Simulation summary

DFT-LDA run on CaY2CrO6 in R-3, at 12 GPa finished: DOS near EF (about ±0.2 eV) = 0.521 states/eV per atom, spin polarization ratio near the Fermi energy = 100 %, maximum local spin moment = 1.815 μ_B
GGA-PBE run on lithium niobite (LiNbO2), ε_biax = -0.5% in the (0001) plane finished: lattice parameter a = 2.905 Å, c-axis length = 10.54 Å, mass density = 5.687 g/cm^3, average nearest-neighbor distance ⟨dNN⟩ = 2.128 Å, shortest Li–X distance (X in the first shell) = 2.123 Å, longest Li bond length in the first coordination shell = 2.123 Å; vs lab value: unstrained LiNbO2 (P63/mmc): a = 2.921, c = 10.459 Å (diffraction)
SCAN run on TiWO5 in I4mm (remark: doubtful) finished: directionally averaged hole effective mass (harmonic mean) = 1.449 m₀
PBE+D3 run on 21R-SiC in R3m, (11-20) biaxial strain, ε∥ = +1.5%, ε⊥ = 0 finished: directionally averaged hole effective mass (harmonic mean) = 0.674 m₀, E(ε) − E(0) = 8.293 meV per atom, ⟨σ∥⟩ (tension positive) = 8.084 GPa; vs lab value: SiC (6H, P63mc): hole mass = 1 m_e (p-type, Hall measurements)
HSE06 hybrid DFT run on CuBiSbCl in R3m, pressure: 1 GPa finished: calculated bandgap energy = 1.17 eV
PET-OMat-S (machine-learned potential) run on Rb2TeI6 in Fm-3m finished: average volume per atom = 47.3 Å^3/atom
MACE-MPA-0 (machine-learned potential) run on Mn2AlAs3 in P-6m2, pressure: 9 GPa finished: average volume per atom = 15.1 Å^3/atom
PBEsol+D3 run on zinc-blende GaN in F-43m finished: bulk modulus = 180 GPa; vs lab value: GaN (hexagonal, P63mc): bulk modulus = 188 GPa
GGA-PBEsol run on GeSi3 in P3 finished: calculated bandgap energy = 0.31 eV
rev-vdW-DF2 run on WMo3Te8 in Imm2 finished: calculated bandgap energy = 0.73 eV
GGA-PBE run on CaNi4O8 in R-3m finished: maximum local spin moment = 1.255 μ_B
r2SCAN meta-GGA run on TaW2N3 in P-6m2 finished: DOS near EF (about ±0.4 eV) = 0.372 states/eV per atom
r2SCAN meta-GGA run on HfZrTi2O8 in Cmm2 finished: calculated minimum direct energy gap = 2.865 eV
MACE-MPA-0 (machine-learned potential) run on TaWN2 in Imm2, +6.75% shear strain between [100] and [001] finished: E(ε) − E(0) = 21.32 meV per atom, shear stress component = 10.14 GPa
r²SCAN+rVV10 run on W7Co in C2/m, on the lattice of W7Mo finished: DOS near EF (about ±0.2 eV) = 0.465 states/eV per atom, spin polarization ratio near the Fermi energy = -6.09 %, maximum local spin moment = 1.941 μ_B
PBE+D3 run on CdHgSe2 in P-4m2 finished: average volume per atom = 29.2 Å^3/atom